formula; symmetry; system; method; remark; result; experiment
Al1 As3 Ga1 In1; Imm2; -; DFT-LDA; doubtful: it includes the strain energy of another functional's geometry; ΔEf -0.32 eV per atom; -
Bi2Sb2SeTe5; Pm; sheet, 2 layers; r2SCAN+D3(BJ); -; directional harmonic mean hole mass ⟨1/mh*⟩⁻¹ 0.605 m0; -
O2 Pb1 Sn1; P4mm; -; HSE06@PBE; -; calculated E_gap 1.23 eV; -
γ-CuBr; -; manganese incorporated on the copper sublattice, 1 in 16; GGA-PBEsol; doubtful: the moment doesn't fit the electron count, so bands are partly filled on this k-mesh; "calculated largest Eg near the Fermi energy 0.345 eV; calculated HOMO-LUMO gap 0.000 eV"; undoped CuBr (F-43m): band gap 3.0 eV
Se1 Zn1; -; film, in (112̄0) orientation,, about 8 Å thick; PBE+D3(BJ); -; electron affinity (EA) 3.76 eV; -
Co1 Ni1 Si4; -; film, in (112̄0) orientation,, about 9 Å thick ({110} on the underlying cubic axes), with Pt for the outermost Co; GGA-PBE; -; electron work function 4.85 eV; -
Cs2CdHgCl6; Fm-3m; -; PW91; doubtful; directional harmonic mean hole mass ⟨1/mh*⟩⁻¹ 0.529 m0; -
SnGe; R-3m; (0001) surface, 7.1 Å film, hydrogen-capped; PET-MAD-S 1.6 (machine-learned potential); -; surface energy referenced to the bulk and molecular H₂ 0.512 J m-2; -
(010) O2 Si1 surface; Cc; 4.4 Å film; GGA-PBE; -; electron affinity (EA) 2.87 eV; O2 Si1 (amorphous): electron affinity 0.9 eV (300 K, approximate)
Fe3 Ge1 Hf3 Pb2; P6̄; -; GGA-PBEsol; doubtful: the cell and its end members may not have kept one structure; mixing energy relative to HfFeGe and HfFePb in the P6̄2m structure -0.332 meV/atom; -
Mg2Hg2Se2TeS; Pm; -; r2SCAN meta-GGA; -; average volume per atom 28.5 Å³/atom; -
(112̄0) C2 Ge1 Si2 Sn1 surface; P3m1; 7.0 Å film; GGA-PBEsol; -; ionization potential 4.43 eV; -
L10 AuAg; P4/mmm; (110) surface, 12.3 Å film; PW91; -; DOS within ~0.2 eV of EF 0.297 states/eV per atom; -
(100) rutile CoF₂ surface; -; 4.6 Å film; GGA-PBEsol; -; "mean NN distance 1.948 Å; separation of the film's two opposite outermost atomic planes 4.171 Å; shortest interatomic contact 1.938 Å"; -
Cr2F3Cl3; R3; -; rev-vdW-DF2; -; ΔEf -1.90 eV per atom; -
Ba1 Ca1 Cu4 O4; I4̄m2; -; PBE+U; doubtful: it includes the strain energy of another functional's geometry; mixing energy relative to CaCu₂O₂ and BaCu₂O₂ in the I41/amd structure 28.47 meV/atom; -
LiGaS2; R3m; -; PBE+D4; -; ΔEf -1.02 eV per atom; -
MgTa2O6; P42/mnm; (001) surface, 13.8 Å film; GGA-PBEsol; -; electron affinity (EA) 4.81 eV; -
CoNiCu; P3m1; -; EAM (force field); -; elastic modulus C44 60.01 GPa; -
GeBiSbTe4; R3m; -; DFT-LDA; without LO-TO splitting; highest phonon wavenumber at q = 0 (without LO–TO splitting) 168 cm^-1; -
Rh3IrO8; C2/m; -; optB88-vdW; -; DOS within ~0.4 eV of EF 0.550 states/eV per atom; -
ordered Hf₀.₂₅Ti₀.₇₅; P4/mmm; -; MACE-MPA-0 (machine-learned potential); -; ΔEf 0.08 eV per atom; -
Sr4AlTaO8; C2/m; -; HSE06@PBE; -; "calculated largest Eg near the Fermi energy 4.850 eV; calculated HOMO-LUMO gap 4.850 eV"; -
HfTaC2; R-3m; (10-10) surface, 3.7 Å film; GGA-PBE; -; electron work function 3.23 eV; -
Cu1 Ru1; P4/mmm; -; DFT-LDA; -; calculated E_gap 0.00 eV; -
Mg3Ru2; P4132; (001) surface, 5.2 Å film; GGA-PBE; -; "mean NN distance 2.622 Å; separation of the film's two opposite outermost atomic planes 4.806 Å; shortest interatomic contact 2.406 Å"; -
beta-WP₂; -; -; GGA-PBE; -; DOS within ~0.4 eV of EF 0.177 states/eV per atom; -
YNbO4; F222; -; GGA-PBE; -; calculated E_gap 1.86 eV; YNbO4 (monoclinic fergusonite, C2/c): band gap 4.55 eV (powder, UV-vis diffuse reflectance)
B1 N1; P6̄m2; atomically thin sheet, 1 layer; r2SCAN+rVV10; -; ionization potential 6.04 eV; -
Ca2 In1; Pnma; -; PET-OMAD-S (machine-learned potential); -; ΔEf -0.40 eV per atom; -
(110) Co1 Fe1 surface; Pm3̄m; 7.7 Å film; GGA-PBEsol; doubtful: the cells may differ in a second way, such as a distortion that only some of them made, so their differences needn't come from the stated change; "mean NN distance 2.363 Å; separation of the film's two opposite outermost atomic planes 6.341 Å; shortest interatomic contact 2.319 Å"; -
(100) Ba1 O6 Sn1 Sr1 Ti1 surface; I4̄; 5.7 Å film; GGA-PBEsol; -; ionization potential 5.10 eV; -